First-principles data

rSCAN gives the calcium lanthanum iron oxide CaLa$_{2}$FeO$_{6}$ in #148 a highest spin moment of any atom of 3.389 Bohr magnetons.
PBE+U gives the sodium iron manganese oxide NaFeMnO$_{4}$ in #74 a highest spin moment of any atom of 4.260 Bohr magnetons.
PBE+U predicts that Bi1 Co2 N1 O6 in #63 has a highest spin moment of any atom of 2.680 Bohr magnetons.
Experimentally, KMnF3 (Pnma) has an ordered moment of 4.8 μB (for Mn, give or take 0.2, at 10 K, by neutron diffraction, on a powder). GGA-PBEsol gives KMnF3 in P4/mmm (on the lattice of KFeF3) (remark: doubtful) a highest spin moment of any atom of 4.042 Bohr magnetons.
GGA-PBEsol predicts that the lithium lanthanum neodymium oxide Li$_{2}$LaNdO$_{4}$ in #119 has a highest spin moment of any atom of 2.822 Bohr magnetons.
HSE03 gives the cadmium cobalt fluoride CdCoF$_{4}$ in #65 (ferromagnetic (010) sheets with alternating magnetization) a highest spin moment of any atom of 2.781 Bohr magnetons.
In experiments on unstrained Pb2FeTaO6 (alloy, R3m), the ordered moment is 3.08 μB (for Fe, 10 K, neutron powder diffraction). GGA-PBEsol gives the lead iron tantalum oxide Pb$_{2}$FeTaO$_{6}$ in #225 ([111] axis strained uniaxially by +2%) (remark: not the ground state) a highest spin moment of any atom of 4.003 Bohr magnetons and a stress along the uniaxial loading direction (positive for tension) of 4.093 GPa.
r2SCANh gives Br1 Mn1 N1 in #187 (pressurized to 4 GPa) (remark: not the ground state) a highest spin moment of any atom of 4.462 Bohr magnetons.
GGA-PBE predicts that O2 Pb1 Ru1 S1 in #123 (remark: doubtful) has a highest spin moment of any atom of 0.169 Bohr magnetons.
GGA-PBEsol gives the cadmium manganese telluride CdMnTe$_{2}$ in #65 (ε$_{biax}$ = -2% in the (100) plane) a highest spin moment of any atom of 4.399 Bohr magnetons.
PBE+U predicts that a 2D sheet of nickel chloride NiCl$_{2}$ has a highest spin moment of any atom of 1.699 Bohr magnetons.
GGA-PBEsol predicts that the magnesium copper oxide Mg$_{5}$CuO$_{6}$ in #8 has a highest spin moment of any atom of 0.593 Bohr magnetons.
r²SCAN gives the scandium titanium aluminum oxide ScTiAl$_{2}$O$_{6}$ in #121 (pressurized to 5 GPa) a highest spin moment of any atom of 0.918 Bohr magnetons.
Experiment gives PbFe0.5Nb0.5O3 (alloy, rhombohedral perovskite, R3) an ordered moment of 0.8 μB (polycrystal, for Fe, 77 K, neutron diffraction). HSEsol gives Pb2FeNbO6 in Pmm2 (spins alternating (100) planes) a highest spin moment of any atom of 4.136 Bohr magnetons.
HSE03 gives the titanium vanadium oxide TiVO$_{4}$ in #26 a highest spin moment of any atom of 1.045 Bohr magnetons.
HSE gives Ba2HfRuO6 in Fm-3m, cubic (uniaxial [001] strain of +1.5%) a highest spin moment of any atom of 1.480 Bohr magnetons.
LDA gives the vanadium sulfide VS$_{2}$ in #205 a highest spin moment of any atom of 2.271 Bohr magnetons.
GGA-PBE gives Fe1 Mn1 O6 P2 in #146 (-1.5% biaxial strain in (0001), no Poisson relaxation) a highest spin moment of any atom of 3.890 Bohr magnetons, an E(ε) − E(0) of 2.059 meV/atom and an average of the two in-plane principal stresses (tension taken as positive) of -1.441 GPa.
GGA-PBE predicts that Mn4Al11 in P-1 has a highest spin moment of any atom of 0.773 Bohr magnetons.
GGA-PBE gives Ag1 Cr1 Se1 Te1 in #160 (+3% biaxial strain in (0001), no Poisson relaxation) a highest spin moment of any atom of 2.831 Bohr magnetons.
GGA-PBEsol predicts that a 2D sheet of vanadium iron iodide VFeI$_{6}$ (remark: doubtful) has a highest spin moment of any atom of 3.487 Bohr magnetons.
LAK predicts that CrNbO4 in Cmmm has a highest spin moment of any atom of 2.843 Bohr magnetons.
LAK predicts that the manganese zirconium titanium oxide Mn$_{2}$ZrTiO$_{6}$ in #146 (ε$_{biax}$ = -0.75% in the (0001) plane) has a highest spin moment of any atom of 4.417 Bohr magnetons.
PBE+U predicts that Co1 K1 O8 Si3 in #2 has a highest spin moment of any atom of 3.090 Bohr magnetons.